DFT results

[r2SCAN meta-GGA] Nb2MnBe2Al (Cmcm): volume = 13.6 Å³/atom
[r2SCAN meta-GGA] AuGaSiF6 (P1): volume = 15.6 Å³/atom
[r²SCAN+rVV10] RhSe2 (Fd-3m): volume = 20.8 Å³/atom; vs expt.: RhSe2 (Pa-3): volume 17.84 Å³/atom (diffraction)
[r2SCAN meta-GGA] Na2BaMgI6 (P21): volume = 37.7 Å³/atom
[HSE06 hybrid DFT] LaAuO3 (Pnma): volume = 14.9 Å³/atom; vs expt.: LaAuO3 (Pbcm): volume 15.02 Å³/atom (diffraction)
[r2SCAN meta-GGA] Ti3Ge (P42/n), ISPIN = 1: volume = 16.7 Å³/atom
[r2SCAN meta-GGA] Pt12(BF4)(PO4)(SO4)10 (P2): volume = 13.7 Å³/atom
[r2SCAN meta-GGA] Sr3YTiO6 (R-3c): volume = 14.4 Å³/atom
[r2SCAN meta-GGA] ZnWSiN4 (P4122): volume = 10.2 Å³/atom
[r2SCAN meta-GGA] monoclinic Y2O3 (C2/m), ISPIN = 1: volume = 13.8 Å³/atom; vs expt.: Y2O3 (Ia-3): volume 15.07 Å³/atom (298 K, diffraction)
[r2SCAN meta-GGA] Nb4C3N (P63/mmc): volume = 11.2 Å³/atom
[r2SCAN meta-GGA] Sc4CS3 (C2/m): volume = 16.6 Å³/atom
[r2SCAN meta-GGA] YCoHfN3 (Pmmn): volume = 11.6 Å³/atom
[r²SCAN+rVV10] Hf2PNS (R-3m): volume = 17.5 Å³/atom
[r2SCAN meta-GGA] NbCo (Pnma): volume = 14.3 Å³/atom
[r2SCAN meta-GGA] MgTaN2 (I41/amd): volume = 10.2 Å³/atom